Simulation summary

When HfZrN2 [P4/mmm, tetragonal] is calculated with r²SCAN, the DOS near EF (about ±0.4 eV) is 0.300 states/eV per atom.

We ran GGA-PBEsol on HfSiC2 [Cm, monoclinic] (on the lattice of TiSiC2) (remark: doubtful) and found that its DOS near EF (about ±0.4 eV) is 0.064 states/eV per atom.

When Si7C9 [Pmm2, orthorhombic] (at 0.5 GPa) is calculated with r²SCAN, the DOS near EF (about ±0.4 eV) is 0.051 states/eV per atom.

We ran GGA-PBEsol on YBCO (YBa2Cu3O7) (+3% uniaxial strain along [100]) and found that its DOS near EF (about ±0.4 eV) is 0.394 states/eV per atom and its uniaxial stress σ (positive in tension) is 4.118 GPa.

When ZrTiSiGe [Pm] (-1.6% uniaxial strain along [010]) is calculated with GGA-PBE, the DOS near EF (about ±0.4 eV) is 0.405 states/eV per atom.

When Zr2WSiO8 [R3m, rhombohedral] is calculated with r2SCAN+rVV10 (remark: doubtful: a missing or small moment may come from starting with too little spin, or none), the DOS near EF (about ±0.4 eV) is 0.350 states/eV per atom.

When CuMnSb [I-4m2, tetragonal] (+3% uniaxial strain along [110]) is calculated with GGA-PBEsol, the DOS near EF (about ±0.4 eV) is 0.400 states/eV per atom, the largest single-site spin moment (m_max) is 3.831 Bohr magnetons, the strain-induced change in total energy is 2.629 meV/atom and the uniaxial stress σ (positive in tension) is 1.548 GPa. Experiment gives unstrained CuMnSb (F-43m) an ordered moment of 3.8 μB (single crystal, for Mn, single-crystal neutron diffraction at low temperature).

When W3SnS6Se2 [Pm] is calculated with DFT-LDA, the DOS near EF (about ±0.4 eV) is 0.199 states/eV per atom.